Task: estimate the DFT-PBEsol result for orthorhombic SnSiGe2 in #42 (+2% biaxial strain in the (001) plane).
Answer: DOS within ~0.2 eV of EF 0.080 states/eV per atom, energy relative to the unstrained structure 6.239 meV per atom and average in-plane stress (tensile positive) 1.883 GPa

Task: estimate the DFT-PBE result for rhombohedral Ni2PBr in #160.
Answer: DOS within ~0.2 eV of EF 1.061 states/eV per atom, ⟨vF⟩ 2.764 10⁵ m/s, spin polarization near the Fermi level -33.18 % and maximum site-projected spin moment 0.403 μB

Q: What does DFT-PBE give for tetragonal NiCuAl in #107 (-1% biaxial strain in the (100) plane)?
A: The DOS within ~0.2 eV of EF is 0.471 states/eV per atom, the ⟨vF⟩ is 6.312 10⁵ m/s, the energy relative to the unstrained structure is -0.194 meV per atom and the average in-plane stress (tensile positive) is 0.043 GPa.

Q: What does rSCAN give for KSnO3 in P4mm?
A: The DOS within ~0.2 eV of EF is 0.973 states/eV per atom.

Q: What does LDA (VWN) give for TaAl2 in P6222?
A: The DOS within ~0.2 eV of EF is 0.700 states/eV per atom.

Task: estimate the PW91 result for monoclinic Ag3CuPd2Sn2 in #6.
Answer: DOS within ~0.2 eV of EF 0.358 states/eV per atom

Q: What does DFT-PBEsol give for trigonal Si3Ge2Sn in #156 (remark: doubtful)?
A: The DOS within ~0.2 eV of EF is 0.072 states/eV per atom.

Q: What does DFT-PBE give for rock-salt HfN in Fm-3m?
A: The DOS within ~0.2 eV of EF is 0.315 states/eV per atom, the ⟨vF⟩ is 10.55 10⁵ m/s, the Hill-averaged shear modulus GH is 162.2 GPa, the Young's modulus E in the Hill approximation is 405.5 GPa, the C11 is 584.3 GPa and the C12 is 113.3 GPa.
Experiment gives HfN (Fm-3m) a shear modulus of 141 GPa (isotropic average), a Young's modulus of 464 GPa (NaCl type), a C11 of 679 GPa (295 K, neutron scattering) and a C12 of 119 GPa (rock salt).

Task: estimate the DFT-PBE result for Ba2TiRuO6 in Fm-3m.
Answer: DOS within ~0.2 eV of EF 0.246 states/eV per atom, spin polarization near the Fermi level -85.81 % and maximum site-projected spin moment 1.348 μB

Q: What does DFT-r2SCAN give for Au3Ag2 in P-3m1?
A: The DOS within ~0.2 eV of EF is 0.261 states/eV per atom.

Q: What does PW91 give for orthorhombic SrAg2 in #74?
A: The DOS within ~0.2 eV of EF is 0.366 states/eV per atom.

Q: What does DFT (LDA) give for NaCl-type mercury telluride?
A: The DOS within ~0.2 eV of EF is 0.530 states/eV per atom, the ⟨vF⟩ is 8.331 10⁵ m/s, the Hill-averaged shear modulus GH is 24.75 GPa, the Young's modulus E in the Hill approximation is 66.93 GPa, the C12 is 42.76 GPa and the C44 is 15.10 GPa.
When HgTe (F-43m) is measured, the shear modulus is 14.6 GPa (290 K, Hill average from single-crystal stiffnesses) and the Young's modulus is 39.4 GPa (290 K, Hill average from single-crystal stiffnesses).

Q: What does revTPSS give for cubic platinum in #225?
A: The DOS within ~0.2 eV of EF is 1.755 states/eV per atom and the ⟨vF⟩ is 4.356 10⁵ m/s.

Q: What does GFN1-xTB (tight binding) give for monoclinic germanium carbide in #8?
A: The DOS within ~0.2 eV of EF is 0.170 states/eV per atom.

Task: estimate the DFT-PBE result for tetragonal Hf4TaC5 in #139.
Answer: DOS within ~0.2 eV of EF 0.189 states/eV per atom

Q: What does DFT-PBE give for tetragonal ZrNbO4 in #115?
A: The DOS within ~0.2 eV of EF is 0.644 states/eV per atom.

Task: estimate the RPBE result for Ge3Si2C in P3m1 (-1% biaxial strain in the (11-20) plane).
Answer: DOS within ~0.2 eV of EF 0.068 states/eV per atom

Task: estimate the rSCAN result for cubic cobalt monosilicide in #216.
Answer: DOS within ~0.2 eV of EF 0.446 states/eV per atom and ⟨vF⟩ 6.389 10⁵ m/s

Task: estimate the revTPSS result for InB4Sb5 in R3m.
Answer: DOS within ~0.2 eV of EF 0.245 states/eV per atom

Q: What does SCAN give for ZrTiN2 in P-3m1 (on the lattice of ZrMoN2)?
A: The DOS within ~0.2 eV of EF is 0.511 states/eV per atom.

Q: What does WC give for A15 Nb3Ge in Pm-3n?
A: The DOS within ~0.2 eV of EF is 1.340 states/eV per atom.

Q: What does PBE+D3(BJ) give for SnGeSe4 in P2/m (remark: doubtful)?
A: The DOS within ~0.2 eV of EF is 0.137 states/eV per atom.

Q: What does DFT-PBE give for orthorhombic CoCu2Al3 in #42?
A: The DOS within ~0.2 eV of EF is 0.541 states/eV per atom.

Q: What does DFT-PBEsol give for hcp zinc in #194?
A: The DOS within ~0.2 eV of EF is 0.180 states/eV per atom and the ⟨vF⟩ is 14.65 10⁵ m/s.

Q: What does DFT-PBE give for cubic Li2CuBi in #225?
A: The DOS within ~0.2 eV of EF is 0.353 states/eV per atom and the ⟨vF⟩ is 6.979 10⁵ m/s.

Q: What does DFT-PBEsol give for hexagonal MnMoN2 in #187 (remark: not the ground state)?
A: The DOS within ~0.2 eV of EF is 0.512 states/eV per atom, the ⟨vF⟩ is 1.800 10⁵ m/s, the spin polarization near the Fermi level is 53.65 % and the maximum site-projected spin moment is 2.721 μB.

Q: What does DFT-r2SCAN give for VMnAl2B2 in Amm2 (+2% biaxial strain in the (001) plane)?
A: The DOS within ~0.2 eV of EF is 0.307 states/eV per atom, the spin polarization near the Fermi level is -29.53 % and the maximum site-projected spin moment is 2.040 μB.

Q: What does DFT (LDA) give for tetragonal W2TiGeSi5 in #107 (+3% biaxial strain in the (001) plane, other dimensions held)?
A: The DOS within ~0.2 eV of EF is 0.261 states/eV per atom.

Q: What does DFT-PBE give for cubic trichromium silicide in #225 (+2% biaxial strain in the (110) plane) (remark: doubtful)?
A: The DOS within ~0.2 eV of EF is 0.701 states/eV per atom, the ⟨vF⟩ is 2.364 10⁵ m/s, the spin polarization near the Fermi level is -51.61 %, the maximum site-projected spin moment is 1.512 μB, the energy relative to the unstrained structure is 9.032 meV per atom and the average in-plane stress (tensile positive) is 6.132 GPa.

Q: What does DFT-PBE give for orthorhombic IrCu2NiAl4 in #25?
A: The DOS within ~0.2 eV of EF is 0.328 states/eV per atom.

Q: What does DFT-PBEsol give for rhombohedral Fe3Co3Si2 in #160 (-3% biaxial strain in the (0001) plane) (remark: doubtful)?
A: The DOS within ~0.2 eV of EF is 0.513 states/eV per atom and the spin polarization near the Fermi level is -15.84 %.

Q: What does DFT-PBEsol give for hexagonal SiGe in #194?
A: The DOS within ~0.2 eV of EF is 0.367 states/eV per atom, the ⟨vF⟩ is 11.03 10⁵ m/s, the Hill-averaged shear modulus GH is 29.07 GPa, the Young's modulus E in the Hill approximation is 77.94 GPa, the ΔE relative to Imm2 is 266.7 meV per atom and the νH is 0.341.